{"formula": "Ag10PtAu", "sg": "Fmmm", "case": "-1.5% biaxial strain in the (100) plane", "xc": "HSEsol", "volume [Å³ per atom]": 16}
{"formula": "MgHg4Se3Te2", "sg": "R3m", "xc": "PET-MAD-S 1.6 (machine-learned potential)", "remark": "without LO-TO splitting", "top optical phonon [cm⁻¹]": 266}
{"formula": "SbSeCl", "sg": "R3m", "xc": "DD-PBE0", "calculated smallest direct gap [eV]": 1.423}
{"formula": "ordered Al0.75In0.25Se", "sg": "Pm-3m", "case": "+1.6% uniaxial strain along [110], other dimensions held", "xc": "GGA-PBEsol", "calculated band gap [eV]": 0.0}
{"formula": "ordered Hg0.8Cd0.2Se0.4Te0.6", "sg": "Imm2", "xc": "HSE", "volume [Å³ per atom]": 33}
{"formula": "CdTe5", "sg": "P2/m", "xc": "HSE", "calculated band gap [eV]": 0.0}
{"formula": "PtPdCuSn", "sg": "I-4m2", "xc": "GGA-PBEsol", "volume [Å³ per atom]": 15}
{"formula": "Zr2AuAl3", "sg": "R-3m", "xc": "GGA-PBEsol", "density of states within about 0.2 eV of the Fermi level [states/eV per atom]": 0.722, "shear modulus (Hill average) [GPa]": 86.36, "Young's modulus (Hill average) [GPa]": 213.4, "elastic constant C11 [GPa]": 250.0, "elastic constant C12 [GPa]": 64.68, "elastic constant C13 [GPa]": 80.09}
{"formula": "Cu3AsS4", "sg": "P-43m", "case": "+3% biaxial strain in the (111) plane", "xc": "r²SCAN+SOC", "volume [Å³ per atom]": 19, "experiment": "unstrained Cu3AsS4 (Pmn21): volume 18.46 Å³/atom (diffraction)"}
{"formula": "Cs2NaAt3", "sg": "P-3m1", "xc": "LDA", "volume [Å³ per atom]": 48}
{"formula": "MoRu3", "sg": "P63/mmc", "xc": "SevenNet-l3i5 (machine-learned potential)", "lowest optical phonon at the zone centre (negative if imaginary) [cm⁻¹]": 72.54}
{"formula": "ZnCdSSe", "sg": "Cm", "xc": "optB86b-vdW", "remark": "doubtful: it includes the strain energy of another functional's geometry", "energy of mixing from Cd2SSe and Zn2SSe in the Cm structure [meV/atom]": 9.456}
{"formula": "ordered Sr0.5Ba0.5O2", "sg": "C2/m", "xc": "vdW-DF2", "hole mass (harmonic mean over directions) [m_e]": 3.254}
{"formula": "AuSnBi", "sg": "F-43m", "xc": "GGA-PBEsol", "remark": "doubtful", "density of states within about 0.2 eV of the Fermi level [states/eV per atom]": 0.378}
{"formula": "In5AsSb4", "sg": "R3m", "case": "on the lattice of Ga5AsSb4", "xc": "HSE", "calculated smallest direct gap [eV]": 0.346}
{"formula": "ordered Mg0.5Cd0.5SiAs2", "sg": "I-4", "case": "-2.4% uniaxial strain along [110]", "xc": "r²SCAN", "static permittivity": 12}
{"formula": "Ca4CoCuAg2N2", "sg": "I4/mmm", "case": "on the lattice of Sr4CoCuAg2N2", "xc": "vdW-DF-cx", "density of states within about 0.2 eV of the Fermi level [states/eV per atom]": 0.548, "spin polarisation near the Fermi level [%]": -18.79, "largest spin moment on one atom [μB]": 1.146}
{"formula": "NaAgCd4Ga2Se8", "sg": "Pm", "xc": "DSH", "calculated band gap [eV]": 2.3}
{"formula": "LiLuNiSn", "sg": "F-43m", "case": "-2% biaxial strain in the (001) plane", "xc": "LDA", "volume [Å³ per atom]": 15}
{"formula": "LiNbO3-type ZnGeO3", "xc": "HSE", "energy of formation [eV per atom]": -1.6}
{"formula": "MgWS4", "sg": "P2/c", "case": "-3% biaxial strain in the (100) plane", "xc": "PBE0", "calculated smallest direct gap [eV]": 1.340}
{"formula": "InAl2P2Sb", "sg": "I-4m2", "case": "at 4 GPa", "xc": "HSE", "calculated smallest direct gap [eV]": 1.719}
{"formula": "Sc2CuAgSn2S6", "sg": "Cm", "case": "+2% uniaxial strain along [100]", "xc": "GGA-PBEsol", "energy relative to the unstrained cell [meV/atom]": 0.973, "uniaxial stress, positive in tension [GPa]": 0.746}
{"formula": "NaAsS2", "sg": "R-3m", "case": "on the lattice of NaAsSe2", "xc": "GGA-PBEsol", "calculated band gap [eV]": 0.8, "experiment": "unstrained NaAsS2 (P21/c): band gap 2.23 eV"}
{"formula": "ZrVNi2Ge4", "sg": "P4mm", "xc": "r²SCAN+rVV10", "energy of formation [eV per atom]": -0.4}
{"formula": "IrRh", "sg": "Pmmn", "xc": "BEEF-vdW", "density of states within about 0.2 eV of the Fermi level [states/eV per atom]": 1.198}
{"formula": "BaAg2SiTe3Se", "sg": "Cm", "xc": "GGA-PBEsol", "lattice constant a [Å]": 8.723, "lattice constant b [Å]": 10.47, "lattice constant c [Å]": 6.620, "density [g/cm³]": 5.964, "mean distance to the nearest neighbour [Å]": 2.616, "β of the conventional cell [°]": 129.1}
{"formula": "CaMgHgF6", "sg": "Imm2", "xc": "r²SCAN", "density [g/cm³]": 5.565, "mean distance to the nearest neighbour [Å]": 2.211, "lattice constant a [Å]": 3.808, "lattice constant b [Å]": 5.358, "lattice constant c [Å]": 11.09, "mean distance from the Mg site to its 8 nearest neighbours [Å]": 2.201}
{"formula": "Y2AgC", "sg": "R-3m", "xc": "HSE", "calculated band gap [eV]": 0.0}
{"formula": "SrBi2HfO6", "sg": "R3", "case": "at 9 GPa", "xc": "r²SCAN", "lowest optical phonon at the zone centre (negative if imaginary) [cm⁻¹]": 93.56}
{"formula": "CB4Cl6O", "sg": "R3m", "xc": "HSE06+D3(BJ)", "remark": "without LO-TO splitting", "top optical phonon [cm⁻¹]": 2255}
{"formula": "YAg2Al3", "sg": "P6/mmm", "xc": "GGA-PBEsol", "elastic constant C33 [GPa]": 203.0, "elastic constant C44 [GPa]": 62.07, "Poisson's ratio (Hill average)": 0.242, "longitudinal speed of sound in a polycrystal [km/s]": 5.587, "transverse speed of sound in a polycrystal [km/s]": 3.259, "elastic Debye temperature [K]": 408.2}